r2SCAN meta-GGA run on CuAgAl₂C₂O₂Cl₈ [P1, #1], +0.75% uniaxial strain along [010] finished: calculated Eg (direct) = 3.930 eV
evGW0@PBEsol run on orthorhombic lanthanum scandium oxide, -0.8% biaxial strain in the (001) plane finished: calculated Eg (direct) = 7.175 eV [measured: unstrained LaScO3 (Pnma): band gap = 6.0 eV (onset of optical conductivity)]
DFT-LDA run on lithium tantalum oxide Li₇TaO₆ [R3, #146], +2.4% biaxial strain in the (0001) plane finished: calculated Eg (direct) = 4.559 eV
HSE06 hybrid DFT run on sodium cesium niobium oxide Na₂CsNbO₄ [I-42m, #121] finished: calculated Eg (direct) = 5.460 eV
B1WC run on SnHf₂S₂Se₄ [C2, #5] finished: calculated Eg (direct) = 1.319 eV
MS1 run on Sc₂Te₂Se [Cc, #9] finished: calculated Eg (direct) = 0.979 eV
B1WC run on silver thallium telluride AgTlTe [Pnma, #62] finished: calculated Eg (direct) = 1.381 eV
DSH run on Li2SiS3 [Cmc21], at 2 GPa finished: calculated Eg (direct) = 5.297 eV